{"compound": "Cd1 Ga2 Se4", "space_group": "P-42m", "method": "the learned potential PET-MAD, at its own relaxed structure and not DFT's", "volume by a learned potential [Å³ per atom]": 26.05, "formation energy by a learned potential [eV per atom]": -0.732, "energy above rivals by a learned potential [meV per atom]": 23, "expt.": "Cd1 Ga2 Se4 (I-4): volume 25.28 Å³/atom (diffraction)"}
{"compound": "Cu2Sb-type MnAlGe", "space_group": "P4/nmm", "method": "r2SCAN+rVV10", "net magnetic moment [μB per atom]": 0.79, "expt.": "saturation moment per atom 0.567 μB (Cu2Sb type)"}